Dy2CuAu [Fm-3m] (+1.5% shear strain between [110] and [001]) was studied in DFT-PBEsol, where its near-Fermi-level density of states (DOS, window half-width ≈ 0.2 eV) equals 3.974 states/eV per atom, its ⟨vF⟩ equals 0.865 10⁵ m/s, its DOS spin polarization near EF equals -85.83 %, its largest local spin magnetic moment μ_spin equals 4.655 Bohr magnetons, its strain-induced change in total energy equals -51.82 meV/atom and its shearing stress (τ) equals 0.372 GPa. Within r²SCAN+D3(BJ)-ATM, RhPtZnCd [Pmmm, #47] is found to have a ΔEf of -0.34 eV atom⁻¹. Within rVV10, VTe2 [P-6m2, #187] is found to have a ΔEf of -0.22 eV atom⁻¹. Within DFT (r2SCAN), In4BAs5 [R3m, #160] is found to have an atomic volume of 25.7 Å3/atom. Within r²SCAN+D3(BJ), PtCl3I [C2/m, #12] (biaxially strained by +2.4% in the (001) plane) (remark: doubtful: this method may have relaxed the cell to another structure than the given one; without LO-TO splitting) is found to have a maximum zone-center phonon frequency (no LO-TO splitting) of 331 cm^-1. Within DFT (r2SCAN), TiAg [P-3m1] (2 + 2 superlattice) is found to have an atomic volume of 17.3 Å3/atom. As measured, TiAg (P4/mmm) has a volume of 17.17 Å³/atom (diffraction). Ga4AlN4Sb [R3m, #160] was studied in PET-OMAD-S (machine-learned potential), where its single-crystal elastic constant C11 equals 233.2 GPa, its single-crystal elastic constant C12 equals 102.8 GPa, its single-crystal elastic constant C13 equals 32.20 GPa, its single-crystal elastic constant C33 equals 142.7 GPa and its single-crystal elastic constant C44 equals -52.30 GPa. NbAl [P21/m, #11] was studied in DFT (r2SCAN), where its near-Fermi-level density of states (DOS, window half-width ≈ 0.2 eV) equals 0.493 states/eV per atom, its ⟨vF⟩ equals 4.559 10⁵ m/s, its Voigt–Reuss–Hill shear modulus equals 66.87 GPa, its Young's modulus (Voigt–Reuss–Hill average) equals 174.9 GPa, its isotropic Poisson ratio (VRH) equals 0.307 and its polycrystalline longitudinal sound velocity equals 6.348 km/s.